DFT results

| formula | symmetry | case | functional | remark | result | measured |
|---|---|---|---|---|---|---|
| ordered CuGa0.5Al0.5Se2 | I-4 | -0.5% strain applied along the [001] axis | PBE | - | mean electron mass 0.07 electron masses | - |
| SbSn2 | P2 | - | PET-MAD-S 1.6 (machine-learned potential) | - | energy of formation 0.1 eV per atom | - |
| ordered MoSSe0.5Te0.5 | P3m1 | - | optB86b-vdW | - | density of states within about 0.4 eV of the Fermi level 0.080 states/eV per atom | - |
| BaPbSn2O6 | Amm2 | -3% biaxial strain in the (100) plane | PBEsol | - | energy relative to the unstrained cell 25.70 meV/atom; mean in-plane stress, positive in tension -10.53 GPa | - |
| GeBiSbTe4 | P2/m | - | LDA | doubtful: it includes the strain energy of another functional's geometry | energy of formation 0.0 eV per atom | - |
| ordered Cd0.5Zn0.5S | P3m1 | - | HSE06@PBE | - | calculated smallest direct gap 2.444 eV | - |
| γ-Ni | - | - | optB86b-vdW | - | elastic Debye temperature 490.5 K | Debye temperature 450 K (face-centered cubic, calorimetric, low-temperature specific heat) |
| HfZr3Nb2N6 | P3m1 | -1% biaxial strain in the (0001) plane | PBEsol | - | volume 11 Å³ per atom | - |
| BaFeHfO4 | I4mm | - | PET-OMat-S (machine-learned potential) | - | volume 14 Å³ per atom | - |
| TiWN2 | P-6m2 | P-6m2-ordered, unlike-pair fraction 25% | PBEsol | - | density of states within about 0.4 eV of the Fermi level 0.247 states/eV per atom; energy relative to the P-6m2 order with 8% unlike pairs -177.6 meV/atom | - |
| ordered Sn0.5Si0.5Pb2 | P3m1 | external pressure of 1.5 GPa | optB88-vdW | - | calculated band gap 0.0 eV | - |
| BeGeP2 | I-42d | -1.5% uniaxial strain along [001] | PET-OMat-S (machine-learned potential) | - | energy relative to the unstrained cell 1.396 meV/atom; uniaxial stress, positive in tension -1.699 GPa | - |
| PbBi | P4/mmm | - | PBE | - | energy of formation 0.0 eV per atom | - |
| PbTi2ZrO6 | P4/mmm | - | PBEsol | - | energy of formation -2.5 eV per atom | - |
| SiGe | Cm | - | PBEsol | - | lattice constant a 12.99 Å; lattice constant b 3.922 Å; lattice constant c 5.540 Å; density 3.929 g/cm³; mean distance to the nearest neighbour 2.377 Å; β of the conventional cell 115.2 ° | - |
| PdCo2Si6 | P-3m1 | - | SevenNet-0 (machine-learned potential) | without LO-TO splitting | top optical phonon 410 cm⁻¹ | - |
| SnZn3S4 | P4/mmm | - | PBE | - | density of states within about 0.2 eV of the Fermi level 0.161 states/eV per atom | - |
| BaCaNI | Pmm2 | - | PBEsol | - | calculated band gap 0.0 eV | - |
| CdZnTe2 | P-4m2 | -1% biaxial strain in the (001) plane | HSE06@PBE | - | calculated band gap 1.5 eV | - |
| TaSi3C2Ge2 | P3m1 | - | PET-MAD-S 1.6 (machine-learned potential) | - | elastic constant C11 207.3 GPa; elastic constant C12 118.1 GPa; elastic constant C13 113.0 GPa; elastic constant C33 112.4 GPa; elastic constant C44 -96.14 GPa | - |
| NaLiZr4O8 | F-43m | - | PBE | - | density 4.492 g/cm³; mean distance to the nearest neighbour 2.168 Å; lattice constant a 9.178 Å; mean distance from the Zr site to its 6 nearest neighbours 2.161 Å | - |
| AgCuCoAl | F-43m | at 10 GPa | PBEsol | - | density of states within about 0.2 eV of the Fermi level 0.531 states/eV per atom; mean Fermi velocity 4.856 10⁵ m/s | - |
| TiRuO4 | P-42_1m | -1% biaxial strain parallel to (100) | r2SCAN | - | volume 10 Å³ per atom | - |
| barium monoferrite (BaFe2S4) | - | +2% uniaxial deformation along [100], cell otherwise fixed | PBE | - | net moment 0.0 μB per atom | - |